Computed values

Measurements on SrMoO4 (I41/a) find a = 5.36, c = 11.94 Å (scheelite). scheelite-type SrMoO4 was studied in vdW-DF-cx, where its lattice constant a equals 5.395 Å and its unit-cell parameter c equals 11.951 Å. When BiPS4 (Ibca) is measured, a = 10.601, b = 11.112, c = 19.661 Å (diffraction, on the paper's own axes). Within B3LYP, BiPS4 in Ibca, #73 is found to have a lattice constant a of 11.538 Å, a lattice parameter b of 10.997 Å and a unit-cell parameter c of 21.093 Å. Measurements on TiS2 (P-3m1) find a = 3.412, c = 5.695 Å. Within B3LYP, 1T-TiS2 (remark: it relaxed far from the starting structure) is found to have a lattice constant a of 3.473 Å and a unit-cell parameter c of 10.315 Å. In experiments on Ba3Er2P4S16 (Pbcn), a = 19.078, b = 10.241, c = 12.568 Å (293 K, diffraction, on the paper's own axes). Ba3Er2P4S16 in Pbcn, #60 was studied in GGA-PBE, where its lattice constant a equals 19.385 Å, its lattice parameter b equals 10.406 Å and its unit-cell parameter c equals 12.734 Å. Experiment gives TiC (Fm-3m) a = 4.32 Å. B1 TiC was studied in optB88-vdW, where its lattice constant a equals 4.332 Å. Experiment gives UAl3 (Pm-3m) a = 4.254 Å (ordered Cu3Au type). Within rev-vdW-DF2, UAl3 in Pm-3m is found to have a lattice constant a of 4.262 Å. As measured, ErBiW2O9 (Pnma) has a = 32.112, b = 5.64, c = 3.958 Å (293 K, diffraction, on the paper's own axes). ErBiW2O9 in Pnma, #62 was studied in GGA-PBEsol, where its lattice constant a equals 31.941 Å and its lattice parameter b equals 5.624 Å. Measurements on LuCoC2 (Amm2) find a = 3.423, b = 4.489, c = 5.992 Å (orthorhombic CeNiC2-type, 298 K, Amm2 setting, single crystal XRD, on the paper's own axes). LuCoC2 in Amm2, #38 was studied in rVV10, where its lattice constant a equals 3.466 Å, its lattice parameter b equals 4.492 Å and its unit-cell parameter c equals 6.003 Å.